Simulation summary

formula	symmetry	system	method	remark	V/N [Å3/atom]	expt.
Al4PtRu3	R-3m, No. 166	+0.75% biaxial strain in the (0001) plane	r²SCAN	-	13.5	-
Mg2BeTe2Se	Cm, No. 8	-	GGA-PBEsol	-	27.1	-
AlIrTiSr	F-43m, No. 216	-	vdW-DF-cx	-	17.9	-
Si5Ge3C2	Cm	at 12 GPa	GGA-PBEsol	-	15.0	-
C8H8N2O2	C2/c, No. 15	at 4.5 GPa	r2SCAN+D3(BJ)	-	7.5	C8H8N2O2 (C2/c) at ambient pressure: volume = 9.38 Å³/atom (133 K, diffraction)
ordered WPbS2.5Se1.5	P3m1, No. 156	at 1 GPa	rev-vdW-DF2	doubtful: this method may have relaxed the cell to another structure than the given one	21.1	-
PtTa2S4Se2	C2/m	+1.2% uniaxial strain along [010]	rev-vdW-DF2	-	20.4	-
MoCdN2	P63mc, No. 186	-	LDA	-	11.5	-